Simulation summary

At the LAK level, PtZr3S6Se2 [R-3m] (remark: doubtful: it includes the strain energy of another functional's geometry) shows a formation enthalpy of -1.32 eV/atom.
According to PET-MAD-S 1.6 (machine-learned potential), Sc5Sb4S [Immm] (uniaxially strained by -0.8% along [010]) has an average volume per atom of 23.9 A^3/atom.
At the GGA-PBEsol level, CaRhF6 [R-3] shows an electronic DOS in a window of about ±0.2 eV centered on the Fermi energy of 0.915 states/eV per atom, a spin polarization P close to the Fermi level of -98.63 % and a maximum local spin moment of 0.530 μB.
At the BEEF-vdW level, NdY2O4Cl [P4/mmm] shows an average volume per atom of 18.1 A^3/atom.
At the SevenNet-0 (machine-learned potential) level, Zr4Cr3C2N5 [R3m] (remark: without LO-TO splitting) shows a top zone-centre optical mode of 601 cm⁻¹.
At the PET-MAD-S 1.6 (machine-learned potential) level, delta-TiH2 [Fm-3m] (+1% uniaxial strain along [110]) shows a strain energy per atom of 0.167 meV per atom and a longitudinal stress in uniaxial tension (+) or compression (−) of 0.764 GPa.
At the GGA-PBEsol level, Ta4CdC2As [P-6m2] shows an electronic DOS in a window of about ±0.2 eV centered on the Fermi energy of 0.344 states/eV per atom.
According to PBEsol+SOC, LaB6 [P4/mmm] (in the unit cell of PuB6) has a calculated bandgap energy of 0.00 eV.
According to GGA-PBEsol, PrVOSe2 [C2/m] (-1% (001) biaxial strain) has an electronic DOS in a window of about ±0.2 eV centered on the Fermi energy of 1.760 states/eV per atom, a spin polarization P close to the Fermi level of 97.65 %, a maximum local spin moment of 1.893 μB, a strain energy per atom of 2.347 meV per atom and an average in-plane stress (σ_xx + σ_yy)/2 (tensile > 0) of -2.022 GPa.
According to rev-vdW-DF2, Ni3S4 [R-3m] has a formation enthalpy of -0.38 eV/atom. When Ni3S4 (Fd-3m) is measured, the formation enthalpy is -301.1 kJ/mol, or -0.4458 eV/atom (298.15 K, assessed value in thermochemical tables).
At the GGA-PBEsol level, Nb4FeIr3 [I4/mmm] shows an average volume per atom of 15.2 A^3/atom.
At the SevenNet-l3i5 (machine-learned potential) level, CsCrSb2S7 [C2] (remark: without LO-TO splitting) shows a top zone-centre optical mode of 378 cm⁻¹.